{"compound": "Mo2VC2", "space_group": "R-3m", "system": "at the lattice parameters of Ta2VC2", "method": "r²SCAN", "calculated band-gap energy [eV]": 0.0}
{"compound": "ordered Sn0.5Si0.5O2", "space_group": "Cmmm", "system": "+3% equibiaxial strain in (010), other strain components zero", "method": "LDA", "calculated band-gap energy [eV]": 1.4}
{"compound": "Ni2Sn", "space_group": "P4/nmm", "method": "GGA-PBEsol", "second-order elastic constant C33 [GPa]": 267.0, "second-order elastic constant C44 [GPa]": 49.34, "directionally averaged bare plasma frequency [eV]": 4.774, "unscreened plasma energy in the basal plane [eV]": 4.647, "ωp ∥ c [eV]": 5.018, "directionally averaged resistivity–mean free path product [10⁻¹⁶ Ω m²]": 11.82}
{"compound": "MgCu2O3", "space_group": "Pmmn", "method": "GGA-PBEsol", "atomic volume [A^3/atom]": 10, "experiment": "volume 9.94 Å³/atom (diffraction)"}
{"compound": "NaGaSe2", "space_group": "I-42d", "method": "PET-MAD-S 1.6 (machine-learned potential)", "remark": "without LO-TO splitting", "highest optical phonon frequency at Γ [cm-1]": 251}
{"compound": "Pd3Mg", "space_group": "I4/mmm", "method": "LDA", "atomic volume [A^3/atom]": 15}
{"compound": "Zn4CuGaAs", "space_group": "P4/mmm", "method": "HSE", "electronic density of states near the Fermi level (within about 0.2 eV) [states/eV per atom]": 0.297}
{"compound": "BaSr3Mg2As2P2", "space_group": "Cm", "method": "r2SCAN+D3(BJ)", "remark": "doubtful: it includes the strain energy of another functional's geometry", "ΔHf [eV atom⁻¹]": -1.3}
{"compound": "antifluorite Mg2Ge", "method": "r²SCAN", "calculated direct gap Eg,dir [eV]": 1.667, "experiment": "smallest direct gap 1.64 eV"}
{"compound": "Ti2Pt2Ni2InAl", "space_group": "P-4m2", "system": "+0.5% uniaxial deformation along [001]", "method": "GGA-PBEsol", "atomic volume [A^3/atom]": 14}
{"compound": "W2IrNi", "space_group": "P4/mmm", "method": "r²SCAN", "compression modulus [GPa]": 313}
{"compound": "PbCd2STe2", "space_group": "P3m1", "method": "PBEsol+SOC", "calculated direct gap Eg,dir [eV]": 0.899}